1. cesium hexafluorobromate(V) [R3̄m], (112̄0) biaxial strain, ε = +2.25%: r2SCAN (remark: without LO-TO splitting) highest zone-center phonon frequency 558 cm-1; vs observed: unstrained CsBrF6 (R-3): highest zone-centre phonon = 562 cm⁻¹ (powder, Raman)
2. CuC2N3 [Cmcm]: rev-vdW-DF2 (remark: doubtful) hole mass (harmonic mean over directions) 1.082 m_e
3. Zr₃S₂Se₂Te₂ [P3m1]: r2SCAN+D3(BJ) lowest optical phonon at the zone centre (negative if imaginary) 19.51 cm⁻¹
4. Pd₂Ag₂Al [I4/mmm]: r2SCAN+D3(BJ) volume 15.2 Å³/atom
5. hexagonal gallium monophosphide, (101̄0) biaxial strain, ε = -1.5%: optB88-vdW computed band gap 1.15 eV; vs observed: GaP (P63mc): band gap = 2.19 eV (nanostructure, film, 10 K, photoluminescence excitation)
6. CsScS₂ [P3̄m1]: PBEsol volume 25.2 Å³/atom
7. Hg2SnPbAs4 [I-42m]: r2SCAN (remark: without LO-TO splitting) highest zone-center phonon frequency 213 cm-1
8. BaIrRhB₂ [F222]: optB88-vdW density of states within about 0.4 eV of the Fermi level 0.275 states/eV per atom